With AM05, we obtain for C40 NbSi$_{2}$ (P6$_{4}$22) (+1.5% uniaxial strain along [1-100]) an electronic DOS in a window of about ±0.2 eV centered on the Fermi energy of 0.384 states/eV per atom. With DFT (PBE), we obtain for WP2 (C2/m) an electronic DOS in a window of about ±0.2 eV centered on the Fermi energy of 0.307 states/eV per atom. With DFT-LDA, we obtain for Nb$_{4}$C$_{3}$N (Pm-3m) (remark: doubtful) an electronic DOS in a window of about ±0.2 eV centered on the Fermi energy of 0.362 states/eV per atom. With r2SCAN meta-GGA, we obtain for CoPd (Pm-3m) an electronic DOS in a window of about ±0.2 eV centered on the Fermi energy of 0.763 states/eV per atom, a mean magnitude of the group velocity on the Fermi surface of 4.241 10⁵ m/s, a spin polarization ratio near the Fermi energy of -79.24 % and a largest single-site spin moment (m$_{max}$) of 2.166 μ_B. Measurements on CoPd (alloy, Fm-3m) find an ordered moment of 2 μB (for Co, neutron diffuse scattering). Calculations on TaNbC$_{2}$ (P-6m2) with DFT-LDA yield an electronic DOS in a window of about ±0.2 eV centered on the Fermi energy of 0.445 states/eV per atom. With MS2, we obtain for SnSi$_{3}$C$_{2}$Ge$_{2}$ (Pm) an electronic DOS in a window of about ±0.2 eV centered on the Fermi energy of 0.221 states/eV per atom. Calculations on rutile-type TaO$_{2}$ with vdW-DF-cx yield an electronic DOS in a window of about ±0.2 eV centered on the Fermi energy of 0.407 states/eV per atom. With MS2, we obtain for a two-dimensional structure of TaMo$_{2}$S$_{4}$TeSe an electronic DOS in a window of about ±0.2 eV centered on the Fermi energy of 0.353 states/eV per atom.